Simulation summary

Q: What does PBE+D3(BJ) give for BiSb7Te12 (space group R3m) (+2% biaxial strain in the (0001) plane)?
A: The energy relative to the unstrained cell is 5.269 meV/atom and the mean in-plane stress, positive in tension is 1.311 GPa.

Task: estimate the r2SCAN result for GaAl₃N₄ (gallium aluminum nitride) (space group No. 6) ((010) biaxial strain, ε = -2%).
Answer: mean electron effective mass 0.30 m_e

Task: estimate the r2SCAN result for Nb2ZrN3 (space group P2/m).
Answer: volume 11.2 Å³/atom

Task: estimate the PBEsol result for Zn₃SeTe₂ (space group No. 119).
Answer: lowest optical phonon at the zone centre (negative if imaginary) 50.68 cm⁻¹

Task: estimate the PBE result for YLuO₃ (yttrium lutetium oxide) (space group No. 161) (-0.75% [112̄0] uniaxial strain).
Answer: calculated smallest direct gap 4.722 eV

Q: What does PBEsol give for ScNbO₄ (scandium niobium oxide) (space group No. 115) (external pressure of 12 GPa)?
A: The hole mass (harmonic mean over directions) is 1.114 m_e.

Q: What does PBE give for In₃Ga₂AlP₆ (indium gallium aluminum phosphide) (space group No. 8) (at the lattice parameters of In₃Ga₂AlAs₆) (remark: doubtful: the gap is so narrow that the bands may be inverted)?
A: The mean electron effective mass is 0.03 m_e.

Task: estimate the PBE result for ScLuAl₂O₆ (scandium lutetium aluminum oxide) (space group No. 164) (at the lattice parameters of YLuAl₂O₆).
Answer: mean distance to the nearest neighbour 1.956 Å and mean distance from the Sc site to its 6 nearest neighbours 2.200 Å

Q: What does rVV10 give for YPbNI₂ (space group No. 187) (remark: without LO-TO splitting)?
A: The highest zone-center phonon frequency is 435 cm-1.

Task: estimate the LDA result for PbCaTi₂O₆ (lead calcium titanium oxide) (space group No. 123).
Answer: shear modulus (Hill average) 109.8 GPa, Young's modulus (Hill average) 279.5 GPa, elastic constant C11 371.5 GPa, elastic constant C12 124.2 GPa and elastic constant C13 121.2 GPa

Q: What does PBE+D3(BJ) give for TiMo₂ReS₈ (titanium molybdenum rhenium sulfide) (space group No. 44) (+1% [100] uniaxial strain)?
A: The longest distance from Ti to its first shell of neighbours is 2.431 Å and the mean transverse strain is -0.186 %.

As measured, unstrained BN (hexagonal, AA' stacking, P63/mmc) has a highest zone-centre phonon of 1366 cm⁻¹ (Raman spectroscopy).
Task: estimate the GFN1-xTB (tight binding) result for wurtzite BN ((101̄0) biaxial strain, ε = +2%) (remark: without LO-TO splitting).
Answer: highest zone-center phonon frequency 1016 cm-1

Task: estimate the PBE result for CsPbI3 (space group P4/mbm) (-2% biaxial strain in the (001) plane).
Answer: calculated smallest direct gap 1.460 eV

Task: estimate the r2SCAN result for the Pd-Ni-Au-In compound PdNi₆AuIn₄ (space group No. 25) ((001) biaxial strain, ε = +1.6%).
Answer: density of states within about 0.4 eV of the Fermi level 0.721 states/eV per atom

Q: What does PET-OMat-S (machine-learned potential) give for K2ZrMoO6 (space group P4/mmm)?
A: The lowest optical phonon at the zone centre (negative if imaginary) is -294.5 cm⁻¹.

Task: estimate the r2SCAN result for SbNbCl₈ (space group No. 12).
Answer: density of states within about 0.2 eV of the Fermi level 0.271 states/eV per atom

Q: What does GLLB-SC give for MoWSSe₃ (space group No. 156) (-3% [0001] uniaxial strain)?
A: The hole mass (harmonic mean over directions) is 0.787 m_e.

Task: estimate the PBEsol result for the Fe-Pt-Ni compound FePtNi₄ (space group No. 156) ((0001) biaxial strain, ε = +0.5%).
Answer: density of states within about 0.2 eV of the Fermi level 1.425 states/eV per atom, spin polarisation near the Fermi level -73.55 %, largest spin moment on one atom 2.525 μB, energy relative to the unstrained cell 0.870 meV/atom and mean in-plane stress, positive in tension 2.127 GPa

Q: What does AM05 give for Sc₄In₃N₇ (scandium indium nitride) (space group No. 166)?
A: The calculated smallest direct gap is 1.546 eV.

Q: What does rev-vdW-DF2 give for Ga₂AsBr (space group No. 160) (biaxially strained by +1% in the (0001) plane, cell otherwise fixed)?
A: The lowest optical phonon at the zone centre (negative if imaginary) is 35.91 cm⁻¹.

Q: What does PBE give for Ag₆SiMoO₈ (space group No. 146) ((101̄0) biaxial strain, ε = +2.25%)?
A: The mean electron effective mass is 0.57 m_e.

Q: What does EAM (force field) give for TiAl2 (space group Cmmm) (-2.4% biaxial strain in the (001) plane)?
A: The energy relative to the unstrained cell is 12.11 meV/atom and the mean in-plane stress, positive in tension is -5.110 GPa.

Task: estimate the PET-OMat-S (machine-learned potential) result for Sr₂PbMgNb₂O₉ (space group No. 164) (external pressure of 10 GPa).
Answer: volume 12.6 Å³/atom

Q: What does BLYP give for InGaAlP₃ (indium gallium aluminum phosphide) (space group No. 156)?
A: The mean electron effective mass is 0.08 m_e.

Q: What does PBE give for ScGa₂N₃ (scandium gallium nitride) (space group No. 8)?
A: The mean electron effective mass is 0.21 m_e.

Q: What does LDA give for SrNbBiS₆ (strontium niobium bismuth sulfide) (space group No. 149)?
A: The volume is 23.4 Å³/atom.

Task: estimate the PBEsol result for NaBiO₃ (sodium bismuth oxide) (space group No. 12).
Answer: lowest optical phonon at the zone centre (negative if imaginary) 94.79 cm⁻¹

Q: What does revPBE give for a sheet of SnSe (+1% biaxial strain in its plane) (remark: doubtful)?
A: The mean electron effective mass is 0.21 m_e.

As measured, Sr3PbO (Pm-3m) has a volume of 27.32 Å³/atom (diffraction).
Task: estimate the PBEsol result for antiperovskite Sr3PbO (space group Pm-3m).
Answer: volume 26.9 Å³/atom

Task: estimate the PBE result for a sheet of GeGaSbTe₄ (remark: doubtful).
Answer: electron affinity 4.98 eV

In experiments on InP (F-43m), the shear modulus is 34 GPa. In experiments on InP (zincblende, F-43m), the Young's modulus is 92 GPa (single crystal, 300 K, any direction within (111) plane, derived from measured elastic constants, ultrasound velocity).
Task: estimate the MACE-MPA-0 (machine-learned potential) result for wurtzite InP (space group P63mc).
Answer: shear modulus (Hill average) 28.24 GPa, Young's modulus (Hill average) 74.01 GPa, elastic constant C11 105.4 GPa, elastic constant C12 55.42 GPa, elastic constant C13 37.11 GPa and elastic constant C33 115.7 GPa

Measurements on WSSe (Janus 2H-type monolayer, P3m1) find a highest zone-centre phonon of 420 cm⁻¹ (monolayer, 298 K, Raman).
Q: What does PET-MAD-S 1.6+D3(BJ) (machine-learned potential) give for 2H-WSSe (space group P63mc) (remark: without LO-TO splitting)?
A: The highest zone-center phonon frequency is 415 cm-1.